First-principles data

At the r2SCAN+rVV10 level, AlGaInP₃ (P6₃mc) shows an atomic volume of 22 A^3/atom.

At the HSE06+D3 level, CuAu-ordered copper aluminum diselenide (P-4m2) shows an atomic volume of 22 A^3/atom. Experimentally, CuAlSe2 (I-42d) has a volume of 21.54 Å³/atom (diffraction).

At the DFT-PBEsol level, ordered Cd₀.₄Hg₀.₆S₀.₂Te₀.₈ (Cm) (-1.6% uniaxial strain along [010]) shows an atomic volume of 32 A^3/atom.

At the PET-OMat-S (machine-learned potential) level, Au₂C₂Fe₃Mn (Pm) shows an atomic volume of 12 A^3/atom.

At the AM05 level, CuRu₂W (Pmmm) shows an atomic volume of 14 A^3/atom.

At the DFT-PBEsol level, AgPd₅ (P4/mmm) shows an atomic volume of 15 A^3/atom.

At the SOGGA level, SrAg2P2 (I4/mmm) shows an atomic volume of 19 A^3/atom.

According to DFT-PBEsol, Al₃CuTi₂ (R-3m) (+0.75% biaxial strain in the (11-20) plane) has an atomic volume of 15 A^3/atom.

According to rVV10, CdI2-type silicon disulfide (P-3m1) has an atomic volume of 19 A^3/atom. In the lab, SiS2 (I-42d) shows a volume of 21.34 Å³/atom (diffraction).

At the DFT-r2SCAN level, BaNiP₂V (I-4m2) (+1.6% biaxial strain in the (110) plane) shows an atomic volume of 20 A^3/atom.

At the DFT (LDA) level, CuInSn (P4/nmm) shows an atomic volume of 20 A^3/atom.

At the DFT-r2SCAN level, Ge₃Pt₂Zr (Pm) shows an atomic volume of 19 A^3/atom.

At the PBEsol+D3 level, ordered LiMg₀.₅Zn₀.₅H₃ (R3) shows an atomic volume of 9 A^3/atom.

According to PET-OMAD-S+D3(BJ) (machine-learned potential), ordered Ge₀.₅Si₀.₅C (P-6m2) has an atomic volume of 14 A^3/atom.

At the OFR2 level, IrO₅W (I4mm) shows an atomic volume of 18 A^3/atom.

According to GAM, AgIn₂Li (Fm-3m) has an atomic volume of 22 A^3/atom.